crystal & space group & system & experiment & method & remark & highest zone-center phonon [cm⁻¹] \\
\hline
BaSrPb2O6 & P4/mmm & - & - & MACE-MPA-0 (machine-learned potential) & without LO-TO splitting & 615 \\
tetragonal CuSe & P4/nmm & -0.8% uniaxial strain along [110] & unstrained CuSe (hexagonal CuSe, P63/mmc): highest zone-centre phonon = 262 cm⁻¹ (powder, micro-Raman spectroscopy) & PBE+D3(BJ) & without LO-TO splitting & 239 \\
orthorhombic InAlPSb & Pmm2 & -3% uniaxial strain along [001], other dimensions held & - & PBEsol & without LO-TO splitting & 386 \\
trigonal YScAlN$_{3}$ & P3m1 & - & - & PBE & without LO-TO splitting & 647 \\
hexagonal RbO & P$\bar{6}$2m & - & RbO (Immm): highest zone-centre phonon = 782 cm⁻¹ (powder, Raman) & PBEsol & without LO-TO splitting & 857 \\
YGa2N3 & P-3m1 & on the lattice of YSc2N3 & - & r2SCAN+rVV10 & without LO-TO splitting & 559 \\
cubic LaAl$_{2}$ & Fd$\bar{3}$m & on the lattice of ScAl2 & - & PW91 & without LO-TO splitting & 460 \\
Ge2SSe & R-3m & - & - & PBE & without LO-TO splitting & 191 \\